Simulation summary

SrGeO₃ (Pm-3m, No. 221) was studied in PBEsol, where its formation energy per atom equals -2.32 eV/atom.
α-Na₂B₄O₇ was studied in HSEsol, where its formation energy per atom equals -2.51 eV/atom. When it is measured, the formation enthalpy is -786.4 kcal/mol (β, triclinic).
KI (Fm-3m, No. 225) was studied in AM05, where its formation energy per atom equals -1.46 eV/atom. Experiment gives it a formation enthalpy of -327.7 kJ/mol, or -1.698 eV/atom (298 K, thermochemical tables).
UAl₃ (Pm-3m, No. 221) was studied in MS2, where its formation energy per atom equals -0.10 eV/atom. As measured, it has a formation enthalpy of -27.3 kcal/mol (298 K).